SiSe2 (silicon(IV) selenide) (space group Ibam), on the lattice of SiS2
functional: rev-vdW-DF2
remark: without LO-TO splitting
highest optical phonon frequency at Γ: 503 cm⁻¹
expt.: unstrained SiSe2 (bulk chain structure of edge-sharing tetrahedra, Ibam): highest zone-centre phonon 515 cm⁻¹ (Raman)

LuTaO4 (lutetium orthotantalate) (space group P2/c)
functional: GGA-PBE
⟨d⟩ from the Lu site to its 8 NNs: 2.454 angstrom

CaBaHfZrO6 (space group Pm), +2% uniaxial strain along [100]
functional: HSE06@PBE
theoretical band gap: 5.4 eV

In2Ga2N3F3 (space group R3)
functional: LDA
theoretical direct gap E_g,dir: 0.768 eV

A-type lutetium sesquioxide
functional: GW (G₀W₀@PBE)
remark: doubtful
theoretical band gap: 4.2 eV
expt.: Lu2O3 (Ia-3): band gap 5.5 eV (optical edge)

TaW2ReS8 (space group P-6m2)
functional: LDA
net spin moment: 0.0 μB/atom

Fe4Co3Ni (space group Cmmm)
functional: GGA-PBE
DOS within ~0.2 eV of E_F: 1.024 states/eV per atom
spin polarization near the Fermi level: -70.66 %
largest single-site spin moment (m_max): 2.760 μ_B

Pt3Pd4NiSi8 (space group Pm), -1.5% uniaxial strain along [100]
functional: MACE-MPA-0 (machine-learned potential)
atomic volume: 15 Å³/atom

WMo3N2 (space group C2/m)
functional: PET-OMat-S (machine-learned potential)
formation energy per atom: -0.2 eV per atom

Mg4TiSiO8 (space group P3m1)
functional: r²SCAN
atomic volume: 11 Å³/atom

PtAu (space group P-6m2), +0.75% biaxial strain in the (0001) plane
functional: PET-OMAD-S (machine-learned potential)
strain energy per atom: 1.705 meV per atom
mean biaxial stress (tension positive): 2.284 GPa

KMgScN2 (space group P-4m2), +0.8% uniaxial strain along [001]
functional: PET-OMAD-S+D3(BJ) (machine-learned potential)
atomic volume: 18 Å³/atom

BaF2 (barium difluoride) (space group P-62m)
functional: GGA-PBEsol
theoretical direct gap E_g,dir: 6.355 eV
expt.: BaF2 (fluorite, Fm-3m): smallest direct gap 11.0 eV (single crystal, Γ15-Γ1 interband transition, above exciton peak, reflection spectra)

PdNi3Ge2Si2 (space group Pm), +1% uniaxial strain along [001]
functional: MACE-MPA-0 (machine-learned potential)
strain energy per atom: 0.463 meV per atom
uniaxial tensile stress (negative in compression): 1.117 GPa

Ta2VC3 (space group Immm), +2.4% biaxial strain in the (100) plane
functional: GGA-PBEsol
DOS within ~0.2 eV of E_F: 0.447 states/eV per atom
strain energy per atom: 23.51 meV per atom
mean biaxial stress (tension positive): 15.24 GPa

Zn4Te3S (space group P-43m)
functional: GGA-PBEsol
lattice constant a: 5.894 angstrom
crystal density: 5.487 g/cm^3
mean distance to the closest neighbouring atom: 2.471 angstrom
minimum first-shell distance around Te: 2.612 angstrom
maximum first-shell bond length around tellurium: 2.612 angstrom